HSE06 gives Na2PdP2O7 in C2/c, no. 15 a theoretical band gap of 3.71 eV.
r²SCAN predicts that a (112) slab of NaAu4In2 in I4/mmm, no. 139 has a surface energy γ of 0.52 J m⁻².
r²SCAN predicts that Nb4GaC3 in P6_3/mmc, no. 194 has a density of 7.69 g/cm³, a formation energy with respect to competing phases of -14 meV/atom, a cohesive energy of 7.09 eV/atom and a DOS at the Fermi level of 0.28 per eV per atom.
r²SCAN predicts that SrSnGeO5 in C2/c, no. 15 has a theoretical lowest direct bandgap of 3.26 eV.
r²SCAN predicts that Ca3AsP2 in P-62m, no. 189 has a heat of formation of -1.27 eV/atom.
In the lab, Zn3P2S8 (P-4n2) shows a volume of 21.31 Å³/atom (diffraction). r2SCAN+rVV10 gives Zn3P2S8 in P-4n2, no. 118 a volume of 21.0 Å3/atom.
r²SCAN predicts that Sr9Ca17CdO27 in R3m has a density of 4.18 g/cm³, a formation energy with respect to competing phases of 26 meV/atom and a cohesive energy of 5.44 eV/atom.
r²SCAN gives a (010) slab of CdZn3O4 in Pmn2_1, no. 31 an ionisation energy of 5.58 eV.
r²SCAN gives TiSi29N40 in Pm, no. 6 a magnetic moment of 0.00 μ_B/atom.
r²SCAN gives D024 ZrPd3 a magnetic moment of 0.00 μ_B/atom.
r²SCAN predicts that the (110) surface of Hf3Sb in I-4 (remark: on (110), with the saddle 0.87 eV below the gas) has a r²SCAN barrier height E_b for dissociative chemisorption of gaseous H2O of 0.00 eV.
Experiment gives NaCuHf2Se5 (Cmcm) a volume of 23.10 Å³/atom (diffraction). r²SCAN predicts that NaCuHf2Se5 in Cmcm, no. 63 has a volume of 23.7 Å3/atom.
HSE06+D3 predicts that MoOF3 in Imm2 has a theoretical band gap of 2.84 eV.
r²SCAN gives a neutral V_Si center in orthorhombic Gd2Si2O7 in Pnma, no. 62 (Si-rich) a formation enthalpy of 12.24 eV.
r2SCAN+U predicts that Li2CuCo2O6 in C2/m, no. 12 has a theoretical band gap of 1.33 eV.
In the lab, LaNi5As3 (Pnma) shows a volume of 14.85 Å³/atom (diffraction). r²SCAN predicts that LaNi5As3 in Cmcm, no. 63 has a volume of 14.8 Å3/atom.
r²SCAN predicts that a (101) slab of Mg2Au in Pnma, no. 62 has a work function Φ of 3.77 eV.
r²SCAN gives Ti3W2MoB4 in Amm2, no. 38 an incompressibility of 265 GPa.
r2SCAN+rVV10 predicts that Zr2S3 in C2/m, no. 12 has a magnetic moment of 0.00 μ_B/atom.
r2SCAN+rVV10 gives Ba8Pt5 in Amm2, no. 38 an incompressibility of 34 GPa.
r²SCAN predicts that NiAs-type PtSb in P6_3/mmc, no. 194 has a density of 12.59 g/cm³, a formation energy with respect to competing phases of 12 meV/atom, a cohesive energy of 4.54 eV/atom and a DOS at the Fermi level of 0.45 per eV per atom.
r²SCAN gives La2Ge3 in P-1 (remark: another defect is cheaper) a lowest formation energy of an A_B + B_A antisite defect pair of 2.36 eV.
r²SCAN predicts that DyPd4Si3 in P4/mmm, no. 123 has a density of 8.58 g/cm³, a formation energy with respect to competing phases of 32 meV/atom and a DOS at the Fermi level of 0.51 per eV per atom.
r2SCAN+rVV10, against HSE06's band edges predicts that an As_Te center in Ga7Te10 in R32, no. 155 has a depth of the donor charge transition level from the CBM of 0.74 eV, an acceptor ionisation energy (E_A − E_V) of 0.93 eV, a min(E_T − E_V, E_C − E_T) for the deepest defect level of 0.74 eV, a peak emission energy E_em of the defect of 0.66 eV and a classical barrier for nonradiative carrier capture of 0.42 eV.